{"formula": "α-SnSe", "sg": "Pnma", "xc": "SG4", "hole effective mass (harmonic mean over directions) [m_0]": 0.287, "observed": "hole mass 0.15 m_e (orthorhombic, density-of-states)"}
{"formula": "Al1 Fe1 H6 K1", "sg": "P312", "xc": "TASK", "calculated band gap [eV]": 2.03}
{"formula": "α-MoB2", "case": "+3% (11-20) biaxial strain", "xc": "PET-MAD-S 1.6 (machine-learned potential)", "volume [Å³/atom]": 9.2, "observed": "unstrained MoB2 (P6/mmm): volume 8.14 Å³/atom (diffraction)"}
{"formula": "C12 O12 Ru4 S4", "sg": "I-43m", "case": "at a pressure of 3 GPa", "xc": "rVV10", "conduction-band effective mass [m_0]": 2.67}
{"formula": "F1 N1 O1", "sg": "P2_12_12_1", "xc": "HSE06+D3(BJ)", "remark": "doubtful: it relaxed to a cell whose proportions differ from the given one's by over 8%", "volume [Å³/atom]": 16.5}
{"formula": "C15H26O3S", "sg": "P1", "case": "at a pressure of 1.5 GPa", "xc": "GW (G0W0 from HSE06)", "calculated band gap [eV]": 7.46}
{"formula": "Au2 Ba1 Si1", "sg": "R3m", "xc": "PBEsol+D3(BJ)", "average DOS within approximately ±0.2 eV of the Fermi level [states/eV per atom]": 0.531, "average vF [10⁵ m/s]": 5.194}
{"formula": "Ga1 Ru2 V1", "sg": "P4/mmm", "xc": "PET-MAD-S 1.6 (machine-learned potential)", "relative energy vs. Fm-3m ordering [meV per atom]": 70.62}
{"formula": "InGaZnO4", "sg": "R3m", "case": "+1.5% shear strain between [11-20] and [1-100]", "xc": "DFT-HSE06", "calculated direct gap Eg,dir [eV]": 2.987, "strain energy Es [meV per atom]": 0.537, "τ [GPa]": 0.957, "observed": "unstrained InGaZnO4 (R-3m): band gap 3.27 eV (powder, optical gap)"}
{"formula": "Bi2 Cu1 S4", "sg": "C2/m", "xc": "DFT-r2SCAN", "ΔEf [eV/atom]": -0.33}
{"formula": "Ag3 Au1 La4", "sg": "P4/mmm", "case": "at a pressure of 4 GPa", "xc": "MACE-MPA-0 (machine-learned potential)", "volume [Å³/atom]": 26.1}
{"formula": "RuNiCo4", "sg": "C2/m", "xc": "SevenNet-l3i5 (machine-learned potential)", "volume [Å³/atom]": 12.0}
{"formula": "Au1 Fe1 Pt6", "sg": "I4/mmm", "xc": "DFT-r2SCAN", "remark": "doubtful: it includes the strain energy of another functional's geometry", "ΔEf [eV/atom]": -0.07}
{"formula": "Mg3 Mn3 Se2 Te4", "sg": "P3m1", "xc": "DFT-PBEsol", "length of lattice vector a [angstrom]": 4.376, "c lattice constant [angstrom]": 21.31, "crystal density [g/cm³]": 4.256, "mean distance to the closest neighbouring atom [angstrom]": 2.631}
{"formula": "As1 Ba2 Bi1 O6", "sg": "Fm-3m", "xc": "DFT (LDA)", "volume [Å³/atom]": 14.2}
{"formula": "C2 Hf3", "sg": "P4/mbm", "xc": "MS1", "remark": "doubtful", "average DOS within approximately ±0.2 eV of the Fermi level [states/eV per atom]": 0.574}